Cs3Rb5(SH)4I4 (space group R3m) by r2SCAN+rVV10 -> calculated band gap 3.97 eV
Zn3(PO4)2 (space group R3) by r²SCAN -> calculated band gap 4.08 eV
GeSe2 (germanium diselenide) (space group Fdd2) by HSE -> calculated band gap 2.48 eV; vs experimental value: GeSe2 (amorphous): optical gap 2.18 eV (298 K, Tauc gap)
FeAsP (space group Pmn2_1) by HSE -> calculated band gap 1.41 eV
HoB12 (space group Fm-3m) by r²SCAN (remark: 4f levels left out) -> calculated band gap 0.00 eV; vs experimental value: band gap 0 eV (metallic, no gap)
Cu2MgGeTe4 (space group I-42m) by HSE -> calculated band gap 0.87 eV
HfNbONS2 (space group P2_1) by G0W0 with spin-orbit coupling -> calculated band gap 2.30 eV
MgCo(CO3)2 (space group R-3) by r2SCAN+U -> calculated band gap 3.52 eV
CdZnInOF5 (space group Cmmm) by DD-r2SCANH with spin-orbit coupling -> calculated band gap 5.38 eV
kyanite (Al2SiO5) (space group P-1) by r²SCAN -> calculated band gap 6.66 eV; vs experimental value: band gap 9.4 eV (kyanite, 300 K, normal-incidence specular reflectance)
AlTeI (space group Pbca) by HSE -> calculated band gap 3.57 eV
ordered InSe0.75S0.25 (space group P6_3mc) by TASK -> calculated band gap 1.63 eV
Li3Hf4Ni4In3Sn (space group R3m) by HSE -> calculated band gap 0.60 eV
BaCaPH (space group R3m) by HSE -> calculated band gap 1.92 eV
spinel AgIn5S8 by HSE -> calculated band gap 0.95 eV; vs experimental value: AgIn5S8 (alloy, Fd-3m): band gap 1.79 eV (300 K, optical absorption edge)
BeZr6Cl12 (space group R-3) by r²SCAN -> calculated band gap 1.24 eV
CsBa2SiO4F (space group I4/mcm) by HSE -> calculated band gap 5.95 eV
PbSn3Te4 (space group Pm-3m) by HSE (remark: without spin-orbit coupling) -> calculated band gap 0.21 eV
Al2Ge2O7 (space group P2/m) by DD-r2SCANH with spin-orbit coupling -> calculated band gap 6.18 eV
NaAlSn3 (space group Pnma) by HSE06+D3 -> calculated band gap 0.25 eV
SnS (tin monosulfide) (space group P2_13) by evGW0 -> calculated band gap 2.39 eV; vs experimental value: SnS (orthorhombic, Pnma): band gap 1.08 eV
K4BeSb2 (space group R-3m), start: r²SCAN by GW (G0W0 from r2SCAN) -> calculated band gap 2.30 eV
TlNbI3Br3 (space group R3) by G0W0 with spin-orbit coupling -> calculated band gap 1.56 eV
Bi2VTe4 (space group R-3m) by HSE -> calculated band gap 1.15 eV
BaPbV2O7 (space group P2_1/c) by DD-r2SCANH with spin-orbit coupling -> calculated band gap 5.11 eV
BeThO3 (space group Pm-3m) by HSE -> calculated band gap 4.01 eV
LuAu3O6 (space group C2/m) by HSE -> calculated band gap 2.68 eV
VWO4 (space group C2/m) by HSE -> calculated band gap 1.03 eV
LaPr4Ga (space group P4/mmm) by r²SCAN (remark: 4f levels left out) -> calculated band gap 0.00 eV
Co2Ti9N2I5 (space group P-4m2) by r²SCAN -> calculated band gap 0.00 eV
Li4RuH6 (space group R-3c) by r2SCAN+rVV10 -> calculated band gap 2.82 eV
CdPdO3 (space group Cmcm) by r2SCAN+rVV10 -> calculated band gap 0.62 eV